First-principles data

According to DFT-PBE, cubic TiCo (Pm-3m) (at the lattice parameters of CoFe) (remark: doubtful) has a mean density of states in a window of roughly ±0.2 eV centred on EF of 1.089 states/eV per atom, a spin polarization near the Fermi level of 6.66 % and a maximum local spin moment of 0.560 μ_B.
According to GW (G0W0 from PBE), rhombohedral Li2GeMoO6 (R-3) (8 GPa) has a theoretical energy gap of 3.75 eV.
At the DFT-PBE level, orthorhombic zinc germanium dinitride (Pna21) shows a unit-cell edge length a of 5.511 Å, a cell length b of 6.496 Å, a c-axis length of 5.249 Å, a calculated density of 5.869 g/cm^3, a mean nearest-neighbour (NN) spacing of 1.919 Å and a shortest N–neighbor distance in the first coordination shell of 1.873 Å. Measurements on it find a = 6.44, b = 5.467, c = 5.191 Å (ordered orthorhombic, wurtzite-derived, Pna21 setting, x-ray diffraction, on the paper's own axes).
At the DFT-r2SCAN level, hexagonal ReSTe (P-6m2) (remark: doubtful: it includes the strain energy of another functional's geometry) shows an E_f of 0.00 eV per atom.
At the DFT-PBEsol level, orthorhombic manganese monosulfide (MnS) (Cmc21) (-0.75% [100] uniaxial strain) shows a first-shell S bond distance (max.) of 2.330 Å and an average transverse strain of 0.258 %.
At the DFT-PBEsol level, hexagonal RuHfB (P-62m) (at the lattice parameters of HfFeB) shows a mean density of states in a window of roughly ±0.2 eV centred on EF of 0.293 states/eV per atom.
At the DFT-PBEsol level, trigonal Pb2CaPSb (P3m1) shows a compression modulus of 33 GPa.
At the DFT (LDA) level, Ag3Zn3Ga2 (Amm2) (remark: doubtful) shows a mean density of states in a window of roughly ±0.2 eV centred on EF of 0.264 states/eV per atom.
According to DFT-PBEsol, BiScO3 (R3c) (-1.5% biaxial strain in the (0001) plane, other dimensions held) has a mean nearest-neighbour (NN) spacing of 2.093 Å and a first-shell Bi bond distance (max.) of 2.416 Å.
At the DFT-PBEsol level, tetragonal ZnMn3F8 (P-42m) (+2.4% [001] uniaxial strain) shows an average transverse strain of -0.728 %.
At the DFT-PBEsol level, tetragonal Pd2BaSb2 (P4/mmm) shows a mean density of states in a window of roughly ±0.2 eV centred on EF of 0.396 states/eV per atom.
According to PW91, ScInN2 (R-3m) (-1.6% biaxial strain in the (0001) plane) has a theoretical energy gap of 1.74 eV.
According to rev-vdW-DF2, rhombohedral ordered Sc0.5Al0.5N (R-3m) (R-3m-ordered, unlike-pair fraction 38%) (remark: doubtful: it includes the strain energy of another functional's geometry) has an energy per atom referenced to the R-3m-ordered phase with 25% unlike pairs of -1.395 meV/atom.
At the DFT-r2SCAN level, cubic sodium monosilicide (NaSi) (Fm-3m) (remark: doubtful: it includes the strain energy of another functional's geometry) shows an energy difference ΔE with respect to the C2/c phase of 1060 meV/atom.
According to DFT-PBE, monoclinic NiFeMn4B4 (C2/m) (at the lattice parameters of W4FeNiB4) has a net magnetic moment μ of 1.15 Bohr magnetons per atom.
At the DFT-PBE level, delafossite copper indium oxide (R-3m) (remark: without LO-TO splitting) shows a highest phonon wavenumber at q = 0 (without LO–TO splitting) of 626 cm-1. In the lab, CuInO2 (R-3m) shows a highest zone-centre phonon of 678 cm⁻¹ (3-layer polytype, powder, Raman).
According to PET-OMat-S (machine-learned potential), Sn5Si3 (P-43m) has a lowest Γ-point phonon frequency excluding acoustic modes (imaginary reported as negative) of 52.30 cm-1.
According to GFN1-xTB (tight binding), cubic Ga4PN3 (P-43m) (+2% (111) biaxial strain) has an E_strained − E_unstrained of 6.470 meV/atom and a mean in-plane stress σ∥ (positive = tensile) of 3.326 GPa.
At the LAK level, rutile germanium oxide shows a theoretical Eg (direct) of 2.655 eV. Measurements on it find a band gap of 4.68 eV (rutile, 10 K, optical absorption).
At the DFT (LDA) level, cesium hexaiodostannate(IV) double perovskite shows an E_f of -1.29 eV per atom.
At the DFT (LDA) level, ScTiO3 (Pm-3m) (at 4 GPa) shows a mean density of states in a window of roughly ±0.2 eV centred on EF of 0.475 states/eV per atom.
According to rev-vdW-DF2, cubic indium monobromide (InBr) (Pm-3m) has a theoretical Eg (direct) of 0.961 eV. Experimentally, InBr (Cmcm) has a smallest direct gap of 2.33 eV (2 K, polarised reflection).
At the HSE06@PBE level, Ba2ZnTeO6 (Fm-3m) shows a theoretical energy gap of 2.37 eV. Experimentally, Ba2ZnTeO6 (12-layer polytype, R-3m) has a band gap of 3.52 eV (powder, UV-visible absorption).
According to DFT-PBE, calcite-type indium orthoborate (-1% (0001) biaxial strain) has an E_strained − E_unstrained of 2.029 meV/atom and a mean in-plane stress σ∥ (positive = tensile) of -2.985 GPa.
According to DFT-PBEsol, MgCdZn2S4 (P3m1) (P3m1 order with 30% unlike pairs) has an energy per atom referenced to the P3m1-ordered phase with 20% unlike pairs of 2.131 meV/atom.
According to WC, trigonal ordered Sn0.5Ge0.5 (P-3m1) has a mean density of states in a window of roughly ±0.2 eV centred on EF of 0.216 states/eV per atom, an average electron speed at the Fermi level of 4.155 10⁵ m/s, a Voigt–Reuss–Hill shear modulus of 21.98 GPa, an aggregate Young's modulus Y (VRH) of 57.38 GPa, a stiffness matrix element C11 of 74.55 GPa and a stiffness matrix element C12 of 36.78 GPa.
At the PBE+D3(BJ) level, hexagonal ordered W0.25Mo0.75S2 (P-6m2) (-0.75% [11-20] uniaxial strain) shows a unit-cell edge length a of 3.148 Å, a c-axis length of 24.19 Å, a calculated density of 5.852 g/cm^3, a mean nearest-neighbour (NN) spacing of 2.397 Å, a shortest W–neighbor distance in the first coordination shell of 2.403 Å and a first-shell W bond distance (max.) of 2.409 Å.
According to DFT-r2SCAN, L12 InPt3 ((111) biaxial strain, ε∥ = +1.6%, ε⊥ = 0) has a theoretical energy gap of 0.00 eV. Experimentally, unstrained InPt3 (Cu3Au type, Pm-3m) has a band gap of 0 eV (a metal, no gap).
According to DFT-PBEsol, cubic AuAgPd2 (Fm-3m) has a compression modulus of 169 GPa.
According to DFT-PBE, a free-standing 2D crystal of MoSTe (-2% equibiaxial in-plane strain) has a mean nearest-neighbour (NN) spacing of 2.519 Å, a thickness between the outermost atoms of 3.429 Å, a shortest Mo–neighbor distance in the first coordination shell of 2.421 Å and a first-shell Mo bond distance (max.) of 2.714 Å.
According to DFT-PBEsol, wurtzite GaN (P63mc) (-2% uniaxial strain along [1-100]) has a theoretical Eg (direct) of 1.846 eV. Experimentally, unstrained GaN (P63mc) has a band gap of 3.39 eV (bulk).
According to LDA+U, sulvanite-type copper tantalum selenide (P-43m) (+1.6% [111] uniaxial strain) has a directionally averaged hole effective mass (harmonic mean) of 0.569 m_e, an E_strained − E_unstrained of 0.829 meV/atom and a σ (uniaxial, tension positive) of 0.794 GPa.